Cs3AuO2 (P21/c): theory against experiment

Volume: calculated: r2SCAN+rVV10 28.09 Å³/atom | expt.: 28.83 Å³/atom (diffraction)